HSEsol run on Ca2OS (R-3m, rhombohedral) finished: atomic volume = 18 A^3/atom
DFT-r2SCAN run on CuAu-I-type MnPd, (001) biaxial strain, ε = +0.5% finished: atomic volume = 15 A^3/atom [experiment: unstrained MnPd (P4/mmm): volume = 14.84 Å³/atom (diffraction)]